Calculated properties

| Compound | Symmetry | Case | Functional | Remark | Result | observed |
|---|---|---|---|---|---|---|
| MgCu2-type Mo2Hf | - | - | rVV10 | - | formation energy -0.14 eV per atom | formation enthalpy = -19.2 kJ/mol (powder, high-temperature direct synthesis calorimetry) |
| lacunar spinel GaV4Se8 | F-43m | - | DFT (LDA) | - | lattice constant a 9.894 Å | a = 10.135 Å (diffraction) |
| Sc2CdS4 | Fd-3m | r2SCAN-optimized structure | TASK | - | calculated band gap 1.94 eV | optical gap = 2.3 eV (spinel, optical absorption) |
| CeRu2Si2 | I4/mmm | - | BLYP | - | volume 18.2 Å³ per atom | volume = 17.15 Å³/atom (diffraction) |
| Ga2Na2GeS6 | Fdd2 | - | r²SCAN+D4 | - | formation energy -0.97 eV per atom | - |
| α-FeP4 | P21/c | - | HSEsol | - | lattice constant a 4.572 Å; lattice constant b 13.479 Å; lattice constant c 6.919 Å; cell angle β 101.53 degrees | - |
| huebnerite WMnO4 | - | - | RPBE | in its own antiferromagnetic order | net magnetic moment 0.00 μB per atom | - |
| CsCl-type AgY | - | - | vdW-DF2 | - | lattice constant a 3.722 Å | a = 3.619 Å (300 K) |
| kesterite ZnCu2GeS4 | - | - | r²SCAN+rVV10 | - | formation energy -0.57 eV per atom | - |
| V3LiO8 | P2_1/m | - | revPBE+D3 | - | lattice constant a 6.624 Å; lattice constant b 3.555 Å; lattice constant c 11.771 Å; cell angle β 104.46 degrees | - |
| rocksalt CdO | - | - | HSEsol | - | volume 12.6 Å³ per atom | volume = 12.95 Å³/atom (diffraction) |
| pyrochlore Ti2Y2O7 | Fd-3m | - | vdW-DF3-opt2 | - | elastic constant C33 346 GPa; elastic constant C44 101 GPa; elastic constant C66 101 GPa | C44 = 97.18 GPa (single crystal, resonant ultrasound spectroscopy) |
| antifluorite K2Te | - | - | BEEF-vdW | - | volume 47.8 Å³ per atom | volume = 45.15 Å³/atom (diffraction) |
| magnetite (Fe3O4) | Fd-3m | - | HSE06+D3 | D3 may have made this false | spin moment of Fe 3.98 μB | ordered moment = 3.6 μB (single crystal, for Fe, 298 K, B (octahedral) site, possibly 1.2% Ti, room temperature uncertain) |
| FeO | Fm-3m | cell and ions relaxed in r2SCAN+U | CAM-B3LYP | - | calculated least direct gap 6.29 eV | - |
| filled skutterudite Ru4LaSb12 | - | - | r²SCAN0 | - | bulk modulus 116 GPa | bulk modulus = 98 GPa |
| Cu3SbSe4 | I-42m | - | hybrid DFT (HSE06) | - | isotropic shear modulus 26.4 GPa; isotropic Young's modulus 68.9 GPa; isotropic Poisson's ratio 0.306; elastic constant C11 79.7 GPa; elastic constant C12 48.7 GPa; elastic constant C13 48.5 GPa | shear modulus = 19 GPa (298 K), Young's modulus = 53 GPa (298 K), Poisson's ratio = 0.3 (polycrystal, 96.6% dense, 295 K, from measured sound velocities) |
| LiAl(PO4)(OH) | P-1 | - | r²SCAN+D3 | - | static dielectric constant 6.8 | - |
| ZnBaOS | Cmcm | - | MS2 | - | volume 19.3 Å³ per atom | volume = 19.47 Å³/atom (240 K, diffraction) |
| CaB6 | Pm-3m | - | rVV10 | - | bulk modulus 151 GPa | bulk modulus = 170 GPa (powder, synchrotron XRD in a diamond anvil cell at room temperature) |
| TiN | - | - | DFT-PBE | the same as its TO mode, since it is a metal in this method | LO phonon at Γ 506 cm⁻¹ | - |
| khatyrkite (Al2Cu) | - | - | rVV10 | - | volume 15.0 Å³ per atom | volume = 14.96 Å³/atom (diffraction) |
| AlTa2C MAX phase | P6_3/mmc | - | AM05 | the same as without the splitting, since it is a metal in AM05 | highest phonon at Γ with LO-TO splitting 687 cm⁻¹ | - |
| rhombohedral Sb2Te3 | R-3m | - | r²SCAN, Reuss's bound, as under hydrostatic pressure | - | bulk modulus 17 GPa | bulk modulus = 44.8 GPa (single crystal) |